Within PBEsol, Sn6SiO8 (space group F-43m) is found to have an average electronic part of the relative permittivity of 5.716, a polarization-averaged long-wavelength refractive index of 2.391 and a Δn (n_e − n_o) of 0.000.
CaMnSe2 (space group R-3m) was studied in HSE06 (remark: not the ground state), where its net spin moment equals 1.25 μB/atom.
Within HSE06, NaBaLaBr6 (space group P3) (remark: doubtful) is found to have an electron band mass of 1.28 m_0.
CrB-type GeY was studied in PBEsol, where its dimensionless electron–phonon coupling λ_el-ph equals 0.269 and its 300 K electron mean free path equals 8.086 nm.
ordered TaGe0.25Sn0.75 (space group P-43m) was studied in r²SCAN (remark: doubtful), where its DOS near E_F (about ±0.2 eV) equals 0.834 states/eV per atom.
Within r²SCAN, BCaPt3 (space group P-6m2) is found to have a c-axis resistivity–mean free path product of 25.91 10⁻¹⁶ Ω m².
ordered InP0.4As0.6 (space group Cm) (at a pressure of 1.5 GPa) was studied in PET-OMAD-S (machine-learned potential), where its lowest optical phonon frequency at Γ (imaginary shown as negative) equals 46.67 cm^-1.
ordered InBr2I0.5Cl0.5 (space group Cm) was studied in r2SCAN+D3(BJ) (remark: doubtful), where its electron band mass equals 0.99 m_0.
MgO2 (space group Pa-3) (+3% uniaxial strain along [001], other dimensions held) was studied in HSE06, where its theoretical lowest direct band-gap energy E_dir equals 6.497 eV, its total energy per atom referenced to zero strain equals 6.422 meV atom⁻¹ and its σ (uniaxial, tension positive) equals 6.978 GPa. As measured, MgO2 (Pa-3) has an optical gap of 4.41 eV (nanostructure, UV-Vis absorption).
Mg3Y3AuSi2 (space group P-62m) was studied in PBEsol, where its theoretical band gap equals 0.00 eV.
Ag2BaMgO8V2 (space group P-3) ([1-100] axis strained uniaxially by +2.25%) was studied in r²SCAN, where its average volume per atom equals 13.6 Å3/atom.
AlGa3N3Sb (space group Amm2) was studied in HSE06, where its elastic Debye temperature θ_D equals 430.8 K.
Within PBEsol+U, OTiZr3 (space group Pm-3m) is found to have an average volume per atom of 17.5 Å3/atom.
Within mBEEF, BrF3PdRbTl (space group Pm) is found to have a theoretical lowest direct band-gap energy E_dir of 1.954 eV.
Within PET-OMat-S+D3(BJ) (machine-learned potential), GeMgS4Zn (space group I-4) ([110] axis strained uniaxially by -1.2%) is found to have an average volume per atom of 21.0 Å3/atom.
CaO4Os (space group I41/a) was studied in r²SCAN, where its lowest optical phonon frequency at Γ (imaginary shown as negative) equals -61.23 cm^-1.